Calculated properties

Within r2SCAN, fcc Ca is found to have a mean density of states in a window of roughly ±0.2 eV centred on EF of 1.200 states/eV per atom, a ⟨vF⟩ of 4.622 10⁵ m/s, a shear modulus (VRH average) of 8.93 GPa, a VRH Young's modulus of 22.98 GPa, an elastic constant C11 of 22.41 GPa and an elastic constant C12 of 15.71 GPa. In experiments on it, the shear modulus is 7.4 GPa (fcc), the Young's modulus is 20.7 GPa, the C11 is 27.8 GPa (inelastic neutron scattering) and the C12 is 16 GPa (single crystal).
Within PBEsol, GaCoBa2 (R3m, no. 160) (under uniaxial strain of -0.5% in the [11-20] direction) (remark: without LO-TO splitting) is found to have a maximum zone-center phonon frequency (no LO-TO splitting) of 201 cm^-1.
PdNiTi2 (P4mm, no. 99) was studied in PET-OMat-S (machine-learned potential), where its ΔEf equals -0.41 eV/atom.
GeAs4STe6 (P-3m1) was studied in rVV10, where its atomic volume equals 28.2 A^3/atom.
B19 AuTi martensite (+1.5% biaxial strain in (001), no Poisson relaxation) was studied in r2SCAN, where its wavenumber of the lowest-lying optical phonon at the Brillouin zone centre (negative if imaginary) equals 68.31 cm^-1.
ZnBe3S2Se2 (R3m, no. 160) (-4.5% equibiaxial strain in (0001)) was studied in HSE06, where its computed smallest direct gap equals 3.012 eV.
Within HSE06, SnAg4Sb (P4/mmm, no. 123) is found to have a wavenumber of the lowest-lying optical phonon at the Brillouin zone centre (negative if imaginary) of 45.64 cm^-1.
ordered MgSe0.5Te0.5 (R-3m, no. 166) was studied in PBEsol (remark: without LO-TO splitting), where its maximum zone-center phonon frequency (no LO-TO splitting) equals 303 cm^-1.